formula  symmetry  method  remark  result  experiment
NaTaSe2  P63/mmc, no. 194  r2SCAN+rVV10  -  formation energy per atom -1.09 eV/atom  -
K3SbS4 (potassium tetrathioantimonate)  I-43m, no. 217  r2SCAN meta-GGA  without LO-TO splitting  highest-frequency Γ mode without LO–TO splitting 357 cm-1  K3SbS4 (Cmc21): highest zone-centre phonon = 390 cm⁻¹ (powder, Raman)